Calculated properties

| compound | space group | method | remark | result | experimental value |
|---|---|---|---|---|---|
| VLaO₃ | C2/m, monoclinic | GGA-PBEsol | doubtful: it relaxed to a cell whose proportions differ from the given one's by over 8% | volume 11 Å³/atom | VLaO3 (Pnma): volume = 12.11 Å³/atom (diffraction) |
| ZnK₂Se₂ | Ibam, orthorhombic | r²SCAN | - | formation energy -1.2 eV/atom | - |